We ran HSE06 on Mg2SiO4 (P-3m1) and found that its a-axis length is 5.941 Å, its lattice constant c is 4.775 Å, its mass density is 3.201 g/cm³, its nearest-neighbor distance averaged over all atoms is 1.767 Å, its shortest Si–neighbor distance in the first coordination shell is 1.614 Å and its first-shell Si bond distance (max.) is 1.653 Å. As measured, Mg2SiO4 (forsterite (olivine type), Pnma) has a density of 3.2136 g/cm³ (298 K, X-ray density, X-ray diffraction).
We ran r2SCAN on Cs2AuSb (Cmcm) and found that its a-axis length is 11.73 Å, its b-axis lattice constant is 7.988 Å, its lattice constant c is 7.291 Å, its mass density is 5.684 g/cm³ and its nearest-neighbor distance averaged over all atoms is 3.176 Å.
When RhNi4 (I4/mmm) (+2% biaxial strain in the (001) plane) is calculated with PBEsol, the a-axis length is 2.584 Å, the lattice constant c is 16.90 Å, the mass density is 9.939 g/cm³, the nearest-neighbor distance averaged over all atoms is 2.464 Å, the shortest Ni–neighbor distance in the first coordination shell is 2.431 Å and the first-shell Ni bond distance (max.) is 2.584 Å.
We ran HSE06+D3 on tetragonal CO2 (P42/mnm) (P = 1 GPa) (remark: doubtful: two programs disagree under rVV10) and found that its a-axis length is 4.188 Å and its volume change is -9.595 %.
We ran r2SCAN on rhombohedral BiRuNaSbO6 (R3) (ε_biax = +2.4% in the (0001) plane) and found that its a-axis length is 5.560 Å, its lattice constant c is 15.01 Å, its mass density is 6.825 g/cm³, its nearest-neighbor distance averaged over all atoms is 2.092 Å, its shortest Na–neighbor distance in the first coordination shell is 2.277 Å and its first-shell Na bond distance (max.) is 2.277 Å.
When UFe2Si2 (I4/mmm) (+2.25% biaxial strain in the (001) plane) is calculated with PBEsol, the a-axis length is 3.991 Å, the lattice constant c is 9.030 Å, the mass density is 9.370 g/cm³, the nearest-neighbor distance averaged over all atoms is 2.415 Å, the shortest U–neighbor distance in the first coordination shell is 3.013 Å and the first-shell U bond distance (max.) is 3.330 Å. In the lab, unstrained UFe2Si2 (I4/mmm) shows a = 3.945 Å.
We ran r2SCAN on Ir8Ni (I4/mmm) and found that its a-axis length is 8.106 Å, its lattice constant c is 3.825 Å, its mass density is 21.10 g/cm³, its nearest-neighbor distance averaged over all atoms is 2.698 Å, its shortest Ir–neighbor distance in the first coordination shell is 2.698 Å and its first-shell Ir bond distance (max.) is 2.709 Å.
We ran r2SCAN on hexagonal GaMo4GeC2 (P-6m2) (-3% strain applied along the [0001] axis) and found that its a-axis length is 3.148 Å, its lattice constant c is 12.35 Å, its mass density is 8.622 g/cm³, its nearest-neighbor distance averaged over all atoms is 2.265 Å, its shortest Ge–neighbor distance in the first coordination shell is 2.655 Å and its first-shell Ge bond distance (max.) is 2.655 Å.
When monoclinic Ga2Mn2Y2B (C2/m) (ε_biax = -0.5% in the (100) plane) is calculated with r2SCAN, the a-axis length is 10.43 Å, the b-axis lattice constant is 3.733 Å, the lattice constant c is 7.064 Å, the mass density is 6.281 g/cm³, the nearest-neighbor distance averaged over all atoms is 2.283 Å and the shortest Ga–neighbor distance in the first coordination shell is 2.444 Å.
We ran r2SCAN on monoclinic BiNiNb2 (P21/m) (ε_biax = -0.5% in the (010) plane) and found that its a-axis length is 6.012 Å, its b-axis lattice constant is 3.721 Å, its lattice constant c is 6.805 Å, its mass density is 10.33 g/cm³, its nearest-neighbor distance averaged over all atoms is 2.601 Å and its shortest Ni–neighbor distance in the first coordination shell is 2.567 Å.
When trigonal Fe2Si (P-3m1) (spin polarization neglected) is calculated with PBEsol, the a-axis length is 3.861 Å, the lattice constant c is 4.754 Å, the mass density is 7.562 g/cm³ and the nearest-neighbor distance averaged over all atoms is 2.342 Å. When Fe2Si (hexagonal, P-3m1) is measured, a = 4.05, c = 5.09 Å. When Fe2Si (phase not stated) is measured, the density is 7 g/cm³.
When RbAlP (C2/m) is calculated with HSE06, the a-axis length is 10.69 Å, the b-axis lattice constant is 3.956 Å, the lattice constant c is 8.459 Å, the mass density is 3.057 g/cm³, the nearest-neighbor distance averaged over all atoms is 2.693 Å and the cell angle beta (conventional cell) is 119.4 degrees.
We ran r2SCAN on grumiplucite (Bi2HgS4) and found that its a-axis length is 14.49 Å, its b-axis lattice constant is 4.075 Å, its lattice constant c is 14.21 Å, its mass density is 6.750 g/cm³, its nearest-neighbor distance averaged over all atoms is 2.508 Å and its cell angle beta (conventional cell) is 118.8 degrees. In experiments on it, a = 14.164, b = 4.053, c = 13.967 Å (X-ray diffraction, on the paper's own axes) and the density is 7 g/cm³ (grumiplucite, calculated from X-ray cell).
We ran r2SCAN on tetragonal GaIr2Fe4Ge (P-4m2) and found that its a-axis length is 4.182 Å, its lattice constant c is 5.912 Å, its mass density is 12.05 g/cm³ and its nearest-neighbor distance averaged over all atoms is 2.554 Å.
We ran r2SCAN+D3(BJ) on Sn3S2Se2Te2 (P3m1) (P3m1 order with 33% unlike pairs) and found that its a-axis length is 3.855 Å, its lattice constant c is 18.99 Å, its mass density is 5.662 g/cm³ and its nearest-neighbor distance averaged over all atoms is 2.722 Å.
We ran r2SCAN+D3(BJ) on trigonal Sc3TeS2 (P-3m1) (ε_biax = -0.75% in the (0001) plane) and found that its a-axis length is 3.730 Å, its lattice constant c is 22.02 Å, its mass density is 4.088 g/cm³, its nearest-neighbor distance averaged over all atoms is 2.666 Å, its shortest Te–neighbor distance in the first coordination shell is 2.869 Å and its first-shell Te bond distance (max.) is 2.944 Å.
When monoclinic Pt2TaSe4STe (Cm) is calculated with r2SCAN, the a-axis length is 14.21 Å, the b-axis lattice constant is 3.636 Å, the lattice constant c is 8.587 Å, the mass density is 8.213 g/cm³, the nearest-neighbor distance averaged over all atoms is 2.506 Å and the cell angle beta (conventional cell) is 107.5 degrees.
When monoclinic CrKO2 (C2/m) is calculated with PBEsol, the a-axis length is 5.209 Å, the b-axis lattice constant is 3.050 Å, the lattice constant c is 6.163 Å, the mass density is 4.360 g/cm³, the nearest-neighbor distance averaged over all atoms is 2.167 Å and the cell angle beta (conventional cell) is 106.8 degrees.
When monoclinic TaBiPb2O6 (C2/m) (ε_biax = -1% in the (100) plane) is calculated with PBEsol, the a-axis length is 10.09 Å, the b-axis lattice constant is 5.813 Å, the lattice constant c is 6.028 Å, the mass density is 10.18 g/cm³, the nearest-neighbor distance averaged over all atoms is 2.126 Å and the shortest Pb–neighbor distance in the first coordination shell is 2.490 Å.
We ran PBEsol on rhombohedral Sc4SeTe2 (R-3m) (ε_biax = +0.5% in the (11-20) plane) and found that its a-axis length is 3.833 Å, its lattice constant c is 39.21 Å, its mass density is 5.155 g/cm³, its nearest-neighbor distance averaged over all atoms is 2.813 Å, its shortest Se–neighbor distance in the first coordination shell is 2.681 Å and its first-shell Se bond distance (max.) is 2.689 Å.
When rhombohedral AgPtF6 (R-3) (P = 4 GPa) is calculated with r2SCAN, the a-axis length is 4.930 Å, the mass density is 6.887 g/cm³ and the nearest-neighbor distance averaged over all atoms is 1.967 Å.
We ran PBEsol on monoclinic BiTeS (C2/m) and found that its a-axis length is 14.83 Å, its b-axis lattice constant is 4.266 Å, its lattice constant c is 5.642 Å, its mass density is 6.872 g/cm³, its nearest-neighbor distance averaged over all atoms is 2.749 Å and its cell angle beta (conventional cell) is 93.60 degrees.
We ran r2SCAN on CrIr3 (Pm-3m) (-0.75% uniaxial strain along [111]) and found that its a-axis length is 3.800 Å, its mass density is 19.03 g/cm³, its nearest-neighbor distance averaged over all atoms is 2.679 Å, its shortest Ir–neighbor distance in the first coordination shell is 2.679 Å, its first-shell Ir bond distance (max.) is 2.695 Å and its average Poisson strain is 0.129 %. Experimentally, unstrained CrIr3 (α', ordered Cu3Au type, Pm-3m) has a = 3.801 Å.
When tetragonal PbMgP2 (I-42d) (+1.6% strain applied along the [001] axis) is calculated with HSE06, the a-axis length is 5.918 Å, the lattice constant c is 12.02 Å, the mass density is 4.629 g/cm³, the nearest-neighbor distance averaged over all atoms is 2.562 Å, the shortest Pb–neighbor distance in the first coordination shell is 2.604 Å and the first-shell Pb bond distance (max.) is 2.604 Å.